Simulation summary

| Compound | Space group | System | experiment | Functional | Volume per atom [Å³/atom] |
|---|---|---|---|---|---|
| cubic TiTaMoIr | F-43m, #216 | - | - | DFT-LDA | 15.1 |
| VReP2 | P-3m1 | - | - | r2SCAN+SOC | 13.5 |
| trigonal Y2HfAs3 | P-3m1, #164 | - | - | HSE06 hybrid DFT | 22.6 |
| hexagonal CsNaS | P-6m2, #187 | - | CsNaS (P4/nmm): volume 30.43 Å³/atom (diffraction) | HSE06 hybrid DFT | 32.6 |
| Hf3S3Se2Te | P3m1 | - | - | DFT-LDA | 22.6 |
| rhombohedral AuRhS2 | R-3m, #166 | - | - | DFT-LDA | 18.2 |
| Mg7Zn | P-6m2 | - | - | r2SCAN meta-GGA | 21.2 |
| PbSnO3 | C2/m | - | PbSnO3 (Fd-3m): volume 15.39 Å³/atom (diffraction) | N12 | 14.9 |
| hexagonal YSH | P63/mmc, #194 | - | - | r2SCAN meta-GGA | 15.2 |
| tetragonal KNi2Se2 | I4/mmm, #139 | pressure: 12 GPa | KNi2Se2 (I4/mmm) at ambient pressure: volume 20.49 Å³/atom (diffraction) | HSE06 hybrid DFT | 16.6 |
| cubic TaIrSi | F-43m, #216 | uniaxial strain ∥ [111]: -3% | unstrained TaIrSi (Pnma): volume 14.64 Å³/atom (diffraction) | BEEF-vdW | 17.3 |
| orthorhombic Sc2Mn2NiRh3 | Fmmm, #69 | - | - | SevenNet-0 (machine-learned potential) | 15.4 |